Calculated properties

LaOs2SiP (I4mm)
functional: optB86b-vdW
density: 11.04 g/cc
energy above the convex hull of competing phases: 26 meV per atom
N(EF): 0.48 per eV per atom

Ca2CdAs2 (calcium cadmium arsenide) (Cmc2_1)
functional: HSE06 hybrid DFT
theoretical smallest direct band-gap energy Eg,dir: 1.55 eV
density: 4.43 g/cc
energy above the convex hull of competing phases: -55 meV per atom
measured: band gap = 1.0 eV (UV/vis absorption)

PtHfO4 (platinum hafnium oxide) (Cmmm)
functional: r2SCAN meta-GGA
net magnetization: 0.0 μB/atom

MgBe2P2 (magnesium beryllium phosphide) (P-3m1)
functional: HSE06 hybrid DFT
V/N: 14 A^3/atom

CaCu2Si (calcium copper silicide) (P6_3/mmc)
functional: r2SCAN meta-GGA
V/N: 18 A^3/atom

CuCdSb (F-43m)
functional: r2SCAN meta-GGA
intrinsic resistivity at 300 K: 15 μΩ·cm

RaGe3 (P63/mmc)
functional: r2SCAN meta-GGA
density: 6.65 g/cc
energy above the convex hull of competing phases: 97 meV per atom
cohesive energy: 3.59 eV/atom
N(EF): 0.28 per eV per atom

SrCaTi2O6 (strontium calcium titanium oxide) (Pmn2_1)
functional: r2SCAN+rVV10
V/N: 11 A^3/atom

Rh-Ta-Sn compound Rh2TaSn (I4/mmm)
functional: DFT (PBEsol)
E_form: -0.5 eV/atom

scandium oxyiodide (ScOI) (Pmmn)
functional: r2SCAN+D4
frequency of the lowest Γ-point optical mode: 34 cm-1
wavenumber of the highest vibrational mode at the Brillouin zone center with TO–LO splitting: 581 cm-1

TlSnTeCl (R3m)
functional: HSE06 with spin-orbit coupling
Rashba spin-orbit coupling parameter at the bottom of the conduction band in HSE06: 0.28 eV Å
proportion of conduction band edge spin polarization along one axis, HSE06 hybrid functional: 96 %
overall weight of one spin axis in the CB-edge spin texture with the HSE06 hybrid functional: 96 %
valley splitting energy at the top of the valence band with the HSE06 hybrid functional: 0.000 meV
difference between the minimum direct gap and the fundamental gap (HSE06+SOC): 0.16 eV

NaLiBr2 (sodium lithium bromide) (Pmn2_1)
functional: HSE06 hybrid DFT
theoretical smallest direct band-gap energy Eg,dir: 5.25 eV

Ba3Pb2Br10 (Pnma)
functional: HSE06 hybrid DFT
theoretical E_gap: 4.5 eV

Cd2SeCl2 (P3m1)
functional: r2SCAN+rVV10
V/N: 26 A^3/atom

lithium aluminum telluride (LiAlTe2) (Pna2_1)
functional: HSE06 hybrid DFT
theoretical smallest direct band-gap energy Eg,dir: 3.29 eV
theoretical Eg (with SOC): 2.86 eV

Ni3GeTe2 (P6_3/mmc), element: Ni
functional: r2SCAN meta-GGA
average screening-induced shift of the nickel 2p3/2 level: -0.17 eV

Zr4RhAs (zirconium rhodium arsenide) (I422)
functional: isotropic Eliashberg theory in PBEsol
superconducting transition temperature from isotropic Eliashberg theory: 1.4 K

Li3InP2 (lithium indium phosphide) (I-42d)
functional: at 0 K, r2SCAN
largest linear electro-optic coefficient at constant strain: 5.03 pm/V
max. n³r^S: 103.4 pm/V
best-direction ratio of clamped n³r to the dielectric constant along the field: 7.85 pm/V

half-Heusler yttrium platinum antimonide
functional: r2SCAN meta-GGA
ε_elec from r2SCAN: 17.91

Cs3Mn2GeCl9 (R3m)
functional: r2SCAN+rVV10
electron DOS mass: 5.30 m0
minimum directional electron effective mass: 4.92 m0
energy separation to the next conduction band at the CBM: 0.16 eV
valence-band DOS effective mass: 7.82 m0
lowest hole effective mass in any crystal direction: 6.16 m0
splitting between the top two valence bands at the VBM: 0.23 eV

ThRhPd2 (P42/mmc)
functional: r2SCAN meta-GGA
net magnetization: 0.0 μB/atom

Rb3YF6 (rubidium yttrium fluoride) (Fm-3m)
functional: r2SCAN+rVV10
net magnetization: 0.0 μB/atom

C16 Zr2Ni (I4/mcm)
functional: DFT (PBEsol)
ρel-ph (T = 300 K, lowest-resistivity direction): 66.07 μΩ·cm
ratio of the resistivity along the least conductive direction to that along the most conductive: 1.12
ρph(77 K) from Ziman's resistivity formula: 11.99 μΩ·cm
relative temperature coefficient of the electron-phonon resistivity, d(ln ρ)/dT, at 300 K: 0.35 % per K
Drude scattering time τ at 300 K: 6.1 fs
DFT-PBEsol intraband plasma frequency: 3.43 eV

cesium chlorate (CsClO3) (R3m)
functional: HSE06 hybrid DFT
theoretical E_gap: 7.0 eV

Na2CaZrO4 (sodium calcium zirconium oxide) (P1)
functional: r2SCAN meta-GGA
E_form: -2.9 eV/atom

Li4CdP2 (R3m)
functional: G0W0 with spin-orbit coupling
theoretical E_gap: 2.0 eV

Ba2CePtO6 (Fm-3m)
functional: Boltzmann equation in r2SCAN
fractional contribution of intermode tunnelling to κph at T = 300 K from the phonon Boltzmann equation in r2SCAN: 6 %
directionally averaged lattice contribution to the thermal conductivity at 300 K (DFT, r2SCAN): 5.74 W/m·K
r2SCAN Boltzmann-transport lattice thermal conductivity anisotropy (highest/lowest direction) at 300 K: 1.00
lowest principal lattice thermal conductivity at 300 K from the phonon Boltzmann equation with r2SCAN force constants: 5.74 W/m·K

Y-Al compound Y3Al2 (P4/mbm), wavelength: 633, thickness: 10
functional: DFT (PBEsol)
C*: 5
total solar absorptance of a smooth, flat surface: 46 %
daylight transmittance at a film thickness of 10 nm: 41 %
spectral width of the hyperbolic region: 0.00 eV
difference in %R between polarizations (λ = 633 nm): 4 points
average C_abs/V of a small sphere in water (λ = 400–700 nm): 22.3 μm² per μm³

Li5H3(OH)2 (I4/mmm)
functional: r2SCAN+D4
density: 1.27 g/cc
energy above the convex hull of competing phases: 53 meV per atom

RbNaCuI3 (rubidium sodium copper iodide) (Cmcm)
functional: r2SCAN+rVV10
net magnetization: 0.0 μB/atom

KBiTe (potassium bismuth telluride) (P4/nmm)
functional: r2SCAN+rVV10
net magnetization: 0.0 μB/atom

ThPCl (P4/nmm)
functional: r2SCAN+rVV10
theoretical smallest direct band-gap energy Eg,dir: 1.40 eV